Simulation summary

crystal & space group & case & functional & result & measured \\
\hline
antiperovskite Mn3HgN & - & - & DFT-r2SCAN & formation energy -0.33 eV/atom & - \\
Mn2Cu3Ge3 & P63/mcm, #193 & - & DFT-r2SCAN & atomic volume 15.2 Å³/atom & - \\
LiMnNiSn & F-43m, #216 & - & DFT-PBE & atomic volume 14.3 Å³/atom & - \\
Ni2ScMoO6 & P1, #1 & - & r2SCAN+U & formation energy -2.13 eV/atom & - \\
1T-GeS2 & P-3m1 & no spin & HSE06+D3 & atomic volume 18.7 Å³/atom & GeS2 (I-42d): volume 22.88 Å³/atom (diffraction) \\
Ga3AsSe3 & Cm & - & r2SCAN+rVV10 & D_calc 5.13 g/cm³; formation energy ΔE_cp relative to the most competing phases 10 meV atom⁻¹; cohesive energy per atom 3.51 eV/atom & - \\
MnCuGe & R3m, #160 & - & DFT-r2SCAN & magnetic moment per atom 1.34 μ_B/atom & - \\
Ti2InB2 & P-6m2 & - & DFT-r2SCAN & D_calc 5.98 g/cm³; formation energy ΔE_cp relative to the most competing phases -24 meV atom⁻¹; cohesive energy per atom 5.63 eV/atom; electronic DOS g(E_F) 0.27 per eV per atom & - \\
PbPdF6 & R-3, #148 & - & DFT-PBE & D_calc 5.40 g/cm³; cohesive energy per atom 3.30 eV/atom & - \\
Y6Ir2Al & Immm, #71 & - & DFT-r2SCAN & D_calc 6.76 g/cm³; formation energy ΔE_cp relative to the most competing phases 20 meV atom⁻¹; cohesive energy per atom 5.35 eV/atom; electronic DOS g(E_F) 0.70 per eV per atom & - \\
EuMgHF3 & Cmc21, #36 & - & DFT-r2SCAN & max. atomic moment 6.77 μB; μ_0M_s 1.03 T; energy by which FM order is favored over the best competing order 1 meV per magnetic atom & - \\
rock-salt CoO & Fm-3m, #225 & - & HSE06+D3 & formation energy -1.46 eV/atom & formation enthalpy -237.9 kJ/mol (cubic, 298.15 K) \\
AgTaXe2I6 & Fm-3m, #225 & - & DFT-HSE06 & formation energy -0.26 eV/atom & - \\
alpha-Fe2O3 & - & - & r2SCAN+U+rVV10 & formation energy -1.72 eV/atom & formation enthalpy -822.2 kJ/mol (trigonal, 293 K) \\
Be2SiC2 & P-4m2, #115 & - & DFT-r2SCAN & D_calc 2.85 g/cm³; formation energy ΔE_cp relative to the most competing phases 104 meV atom⁻¹; cohesive energy per atom 5.69 eV/atom & - \\
BaNi3V2O8(OH)2 & R-3m, #166 & - & DFT-r2SCAN & atomic volume 11.5 Å³/atom & BaNi3V2O8(OH)2 (C2/m): volume 11.60 Å³/atom (293 K, diffraction) \\
LaSnSi & Cmcm, #63 & - & DFT-r2SCAN & formation energy -0.65 eV/atom & - \\
Ni2Al2O5 & C2/m, #12 & - & DFT-r2SCAN & formation energy -2.33 eV/atom & - \\
AlB2-type CaGa2 & - & - & DFT-r2SCAN & magnetic moment per atom 0.00 μ_B/atom & - \\
TiMnH4 & I41/amd & - & DFT-PBEsol & formation energy -0.30 eV/atom & - \\
Rb2LaNb2O7 & Cmcm, #63 & - & DFT-r2SCAN & atomic volume 15.2 Å³/atom & - \\
β-Nb2C & P-31m, #162 & - & DFT-PBE & shear modulus 122 GPa; Young's modulus 314 GPa & - \\
Ca4MgO5 & R-3m, #166 & - & DFT-HSE06 & atomic volume 12.9 Å³/atom & - \\
ScHfOs2Ir6 & Amm2, #38 & - & DFT-r2SCAN & magnetic moment per atom 0.00 μ_B/atom & - \\